DFT results

CdGe6Te7 in R3 / r2SCAN+rVV10 / volume: 27.2 Å³/atom
Y4NiRh2Pd in R-3m / PBEsol / volume: 19.5 Å³/atom
Rb3Li4Mg4H5F10 in Cmmm / r2SCAN+rVV10 / volume: 11.4 Å³/atom
La6In2B in Fm-3m / r2SCAN / volume: 31.4 Å³/atom
La4O5Te in I-4m2 / r2SCAN / volume: 20.5 Å³/atom
indium(I) chloride (InCl) in Fm-3m / r2SCAN / volume: 32.5 Å³/atom [observed: InCl (P213): volume 29.56 Å³/atom (diffraction)]
LuAg3Te3 in P-31m / r2SCAN+rVV10 / volume: 26.8 Å³/atom
LiRu8N in P3m1 / r2SCAN / volume: 12.7 Å³/atom
Ge2SeS in P21/m / r2SCAN+D4 / volume: 22.6 Å³/atom
ErInO3 in P63cm / r2SCAN / volume: 13.7 Å³/atom
Fe4Co3Al in Im-3m / r2SCAN / volume: 11.8 Å³/atom
La3Tl in Pm-3m / r2SCAN+rVV10 / volume: 31.9 Å³/atom [observed: volume 32.39 Å³/atom (diffraction)]
vanadium(V) oxide (V2O5) in C2/m / r2SCAN+U / volume: 14.5 Å³/atom [observed: V2O5 (Pmmn): volume 12.80 Å³/atom (292 K, diffraction)]
Ga2Al4Sb3As3 in I-42d / r2SCAN+rVV10 / volume: 25.6 Å³/atom
Mg2CdCl6 in C2/m / HSE06+D3 / volume: 22.5 Å³/atom
YAu8Al4 in I4/mmm / r2SCAN / volume: 17.6 Å³/atom
TiTa3 in C2/m / r2SCAN / volume: 17.8 Å³/atom
Ca2ZrSnN4 in R-3m / r2SCAN+rVV10 / volume: 13.1 Å³/atom
PbLaCoRuO6 in Pc / r2SCAN / volume: 12.3 Å³/atom
GaGe3PS6 in R3m / HSEsol / volume: 24.6 Å³/atom
Hf2TiNb3O9N3 in P21 / HSE06 / volume: 10.8 Å³/atom
zinc silicate-III / HSE06 / volume: 12.6 Å³/atom [observed: Zn2SiO4 (R-3): volume 12.46 Å³/atom (diffraction)]
Bi7Ga2O11 in Aem2 / r2SCAN / volume: 17.1 Å³/atom
AlSi8As in R3m / r2SCAN / volume: 20.8 Å³/atom